Simulation summary

We ran r²SCAN on GeIrLu (Pnma) and found that its average volume per atom is 17.8 Å^3/atom. Experimentally, it has a volume of 17.65 Å³/atom (diffraction).

When AlGa2Ge5Ti4 (I-4m2) is calculated with GGA-PBEsol, the average volume per atom is 15.6 Å^3/atom.

We ran r²SCAN on Ag2IrO4 (C2/m) and found that its average volume per atom is 12.7 Å^3/atom.

We ran r2SCAN+rVV10 on SrAg8Ga4 (I4/mmm) and found that its average volume per atom is 17.9 Å^3/atom.

We ran r2SCAN+rVV10 on GdO9V3 (P21/m) and found that its average volume per atom is 10.8 Å^3/atom.

When Ge2O7Sr3 (I4/mmm) is calculated with r2SCAN+rVV10, the average volume per atom is 12.0 Å^3/atom.

When Rb2Sn2O3 (R-3m) is calculated with HSE06+D3, the average volume per atom is 22.0 Å^3/atom. Experiment gives Rb2Sn2O3 (R-3m) a volume of 23.07 Å³/atom (diffraction).

When F8Tl2Zn3 (C2/m) is calculated with r2SCAN+rVV10, the average volume per atom is 15.9 Å^3/atom.

We ran r2SCAN+rVV10 on AuSb2Sm (P4/nmm) and found that its average volume per atom is 24.5 Å^3/atom.

When Ru2SiW (I4/mmm) is calculated with r²SCAN, the average volume per atom is 13.9 Å^3/atom.

We ran r2SCAN+rVV10 on ordered In0.5Ga0.5AlO3 (C2/c) and found that its average volume per atom is 11.5 Å^3/atom.

We ran r²SCAN on O20Sn7Ti3 (Cmmm) and found that its average volume per atom is 11.6 Å^3/atom.